Computed values

Ca3TeBr4 in P-3m1 by r2SCAN+D3 -> crystal density 3.64 g/cm3, signed distance to the hull of all other phases (positive above) 6 meV per atom
cesium auride (CsAu) in P-62m by r2SCAN+rVV10 -> atomic volume 39.9 A^3/atom [experimental value: CsAu (Pm-3m): volume = 38.71 Å³/atom (diffraction)]
NaNbTe2 in P63/mmc, gap: HSE06, wavelength: 1064, thickness: 500 by r2SCAN+rVV10 with independent particles and HSE06's gap, at long wavelengths -> independent-particle refractive index in the long-wavelength limit 3.65, long-wavelength birefringence in the independent-particle approximation 0.853
ThAgTl in P63mc by GGA-PBEsol -> heat of formation -0.20 eV atom⁻¹
D022 HfAl3 in I4/mmm by PBEsol, at 300 K with vibrations -> mean atomic volume at room temperature from the PBEsol functional with lattice vibrations 17.10 A^3/atom
Ba2CdAs2 in Cmc21 by r2SCAN+rVV10 -> CBM effective mass 0.19 m0
Ti5Ga2C3 in R-3m by r²SCAN -> net magnetic moment μ 0.00 Bohr magnetons per atom
K3VS4 in Pnma by the Bethe-Salpeter equation (on r2SCAN's bands) -> energy of the lowest singlet exciton relative to the lowest triplet 203.9 meV, BSE-calculated electron–hole binding energy of the lowest-lying spin-singlet exciton 1.221 eV, offset above S_1 of the lowest singlet exciton that is not optically dark 259 meV
K2MgBr4 in I4/mmm by HSE -> computed minimum direct band gap 5.30 eV
Li2MgZrO4 in Imm2 by r²SCAN -> heat of formation -2.95 eV atom⁻¹
GaAlTe2 in R3m by HSE06 with spin-orbit coupling -> α_R (VBM, HSE06) 0.14 eV Å, overall single-axis fraction of the CBM spin texture (HSE06) 50 %, direct–fundamental bandgap difference ΔE_g in HSE06 with SOC 0.51 eV, overall uniaxial spin fraction at the valence band maximum in HSE06 50 %, HSE06 VBM valley splitting 0.000 meV
Ni3B in Pnma by PBEsol, Reuss's bound at 300 K -> B_R (300 K, PBEsol) 242.5 GPa
CaZnSi2 in Cmcm by r²SCAN -> net magnetic moment μ 0.00 Bohr magnetons per atom
MoB2O6 in Cm by r2SCAN+rVV10 -> atomic volume 12.3 A^3/atom
barium cerate (BaCeO3) in Imma by r²SCAN -> ε_∞ (r2SCAN) 4.92
PdPtCuGa in P4/nmm by r²SCAN -> net magnetic moment μ 0.00 Bohr magnetons per atom
TlYSe2 in R-3m by r2SCAN+rVV10 -> atomic volume 28.6 A^3/atom
ZnTe4Cl4 in I-4 by r2SCAN+D4 -> crystal density 4.07 g/cm3, signed distance to the hull of all other phases (positive above) 45 meV per atom
lead(II) telluride (PbTe) in P63/mmc, temperature: 600, bands: hse06, doping: 20 by Boltzmann transport with scattering in proportion to the density of states (r2SCAN's bands fitted to HSE06's, with spin-orbit coupling) -> Seebeck coefficient at 600 K and an electron concentration of 10²⁰ cm⁻³ with a scattering rate proportional to the density of states 11 μV/K, Seebeck coefficient at 600 K and a hole concentration of 10²⁰ cm⁻³ (scattering rate proportional to the DOS) -64 μV/K
Th3Ge2 in P4/mbm by r²SCAN -> atomic volume 26.6 A^3/atom [experimental value: volume = 26.51 Å³/atom (diffraction)]
LiNbPd2 in Fm-3m by r²SCAN -> net magnetic moment μ 0.00 Bohr magnetons per atom
K3Sb in P63/mmc by optB86b-vdW -> heat of formation -0.46 eV atom⁻¹ [experimental value: formation enthalpy = -0.487 eV/atom (hexagonal DO18, 298 K)]
ZrCuSiP in P4/nmm by r2SCAN+rVV10, for the best-conducting or the mean polarisation -> energy of the lowest-lying plasmon mode for the most conducting or the mean polarization 19.00 eV
Ca2OsH6 in Fm-3m by PBEsol, at 300 K with vibrations -> mean atomic volume at room temperature from the PBEsol functional with lattice vibrations 10.52 A^3/atom
CsPbBiS3 in P3m1 by r²SCAN -> optical dielectric constant 8.06, lowest zone-centre optical mode frequency 32 1/cm, maximum zone-center phonon frequency with LO-TO splitting 254 1/cm, average polar-mode frequency ⟨ω⟩ 52 1/cm
thallium niobate (TlNbO3) in Pm-3m by r²SCAN -> hole effective mass in the heaviest direction 0.51 m0, energy separation between the highest and second-highest valence bands at the VBM k-point 2.44 eV, smallest vertical gap to the next band up among states near the conduction band edge 0.00 eV, smallest energy separation to the next band among states near the valence band maximum 2.34 eV, abs(E_c↑ − E_c↓) 0.00 eV, absolute VBM offset between spin channels 0.00 eV
Sc2ZrN3 in P4/nmm by r²SCAN -> lowest principal resistivity ρ_min at room temperature (phonon scattering only) 17.76 micro-ohm cm, resistivity anisotropy ρ_max/ρ_min 1.57, phonon-limited resistivity at 77 K from the Ziman formula (r2SCAN) 1.32 micro-ohm cm, phonon-limited (1/ρ)(dρ/dT) at room temperature from r2SCAN 0.463 % per K, electron transport lifetime τ_tr at room temperature (Drude model, r2SCAN) 10.2 fs, ħω_p (r²SCAN) 4.87 eV
Li2LaIn in F-43m by r²SCAN -> atomic volume 25.4 A^3/atom
Cu2NiGaO6 in R3 by r2SCAN+U -> crystal density 6.19 g/cm3, DOS at E_F 0.299 per eV per atom
ZrTiO4 in Pnc2 by DD-r2SCANH with spin-orbit coupling -> DD-r²SCANH direct–fundamental gap difference E_g,dir − E_g 0.00 eV
Ti6MoGe in I4/mmm by r²SCAN -> net magnetic moment μ 0.68 Bohr magnetons per atom
Sr2CeO4 in Pbam by r²SCAN -> ε_∞ (r2SCAN) 4.08